formula, space group, system, experiment, theory, remark, result
BaSr2Ge3O9, P4/mmm, +3% biaxial strain in the (110) plane, -, PET-OMAD-S (machine-learned potential), -, E(ε) − E(0) 23.47 meV/atom; average in-plane stress (tensile positive) 10.34 GPa
CrPO5, P4/n, -, -, vdW-DF-cx, -, calculated VBM–CBM gap 1.1 eV
potassium lutetium sulfide (KLuS2), R-3m, +1.5% isotropic strain within the (10-10) plane, -, PET-OMat-S+D3(BJ) (machine-learned potential), -, E(ε) − E(0) 3.364 meV/atom; average in-plane stress (tensile positive) 1.464 GPa
ThCr2Si2-type BaPd2As2, -, -, -, SevenNet-l3i5 (machine-learned potential), -, volume per atom 22 Å^3/atom
RbLi2Sb, Fm-3m, -, -, GGA-PBEsol, -, softest optical mode frequency at q = 0 (negative if unstable) 91.80 cm⁻¹
indium monotelluride (InTe), P-6m2, in the InSe lattice, "unstrained InTe (I4/mcm): band gap = 0.22 eV (polycrystal, optical absorption)", HSE06@PBE, -, calculated smallest direct gap 1.671 eV
GeBi2Se2Te2, -, sheet, -, PET-OMAD-S (machine-learned potential), doubtful: it includes the strain energy of another functional's geometry, formation energy from the elements -0.2 eV atom⁻¹
GaB3N2Sb2, Pmm2, -, -, HSEsol, -, calculated VBM–CBM gap 0.0 eV
VReS4, -, sheet, -, optB88-vdW, -, valence band maximum below the vacuum level 5.6 eV
bismuth oxyselenide (Bi2O2Se), R3m, -, -, HSE06@PBE, -, calculated smallest direct gap 1.728 eV
rock-salt silver chloride, Fm-3m, pressure: 2 GPa, "AgCl (rock salt, Fm-3m) at ambient pressure: band gap = 3.25 eV (indirect)", r2SCAN+D3(BJ), -, calculated VBM–CBM gap 1.4 eV
Rb6GaAlO6, Cm, -3.6% biaxial strain in the (001) plane, -, GGA-PBE, -, me* 0.38 mₑ
cesium hexafluorohafnate (Cs2HfF6), P-3m1, -, "a = 6.39, c = 5 Å (diffraction)", LDA, -, crystallographic density Dx 5.882 g cm⁻³; mean nearest-neighbour (NN) spacing 2.199 Å; lattice parameter along the a axis 6.178 Å; cell length c 4.769 Å; average nearest-neighbor distance at the 6-coordinate Hf site 1.982 Å
ordered In0.75Al0.25N, C2/m, +2% axial strain in the [001] direction, -, GGA-PBEsol, -, calculated VBM–CBM gap 0.6 eV
TiSnSe4, -, sheet, -, r2SCAN+SOC, -, workfunction 5.9 eV
RuNiAl4, R-3m, -, -, MACE-MPA-0 (machine-learned potential), without LO-TO splitting, top zone-centre optical mode 298 cm⁻¹
niobium ditelluride (NbTe2), -, two-dimensional (2D) nanosheet, -, GGA-PBE, -, mean nearest-neighbour (NN) spacing 2.817 Å; separation of the outermost nuclei along the surface normal 3.687 Å; lattice parameter along the a axis 3.690 Å; average nearest-neighbor distance at the 6-coordinate Nb site 2.817 Å
ordered W0.5Mo0.5O3, -, "two-dimensional (2D) nanosheet, εyy = +2%, other strain components zero, y in-plane and ⊥ shortest lattice vector", -, GGA-PBEsol, -, calculated VBM–CBM gap 1.4 eV
Ba2Zr2Ti3O12, R-3, "+4.5% uniaxial strain along [11-20], other dimensions held", -, GGA-PBEsol, doubtful, mh* (harmonic average over directions) 2.062 mₑ
LiAgGeS3, P21, -, -, revPBE+D3(BJ), -, volume per atom 20 Å^3/atom
indium(I) bromide (InBr), Cmcm, -1% axial strain in the [100] direction, -, LDA, without LO-TO splitting, top zone-centre optical mode 109 cm⁻¹
ThReB4, Cmmm, +2% isotropic strain within the (001) plane, -, r²SCAN, -, longest center-to-vertex distance in the Re coordination polyhedron 2.768 Å; lattice strain perpendicular to the (001) planes -1.152 %
LaScInN3, Imm2, -, -, GGA-PBEsol, doubtful: the gap is so narrow that the bands may be inverted, me* 0.22 mₑ
MoSnTe4, P-6m2, -, -, optB88-vdW, -, density of electronic states g(E) within roughly 0.2 eV on either side of the Fermi level 0.405 states/eV per atom
L12 Ni3Pt, Pm-3m, -, -, PW91, -, volume per atom 12 Å^3/atom
IrCu, P-1, -, -, r²SCAN, -, formation energy from the elements 0.4 eV atom⁻¹
Sr2ZrSnO6, P4/mbm, -, -, SevenNet-l3i5 (machine-learned potential), -, volume per atom 14 Å^3/atom
NaLiY2S4, Cm, -, -, r²SCAN, -, formation energy from the elements -2.1 eV atom⁻¹
gallium arsenide (GaAs), -, -, "band gap = 1.4 eV (cubic, 298 K)", HSE, -, calculated smallest direct gap 1.269 eV
ordered MoS0.5Se1.5, P-3m1, -, -, LDA, -, mh* (harmonic average over directions) 0.915 mₑ
beta-HGaO2, -, -, "HGaO2 (α, Pnma): optical gap = 5.27 eV (direct allowed transition, sol-gel dip-coated film on quartz, UV-VIS absorption)", r²SCAN, -, calculated VBM–CBM gap 4.1 eV
MnCoPd3Ni3, P-4m2, -1.5% isotropic strain within the (100) plane, -, PET-OMat-S (machine-learned potential), -, E(ε) − E(0) 3.295 meV/atom; average in-plane stress (tensile positive) -2.825 GPa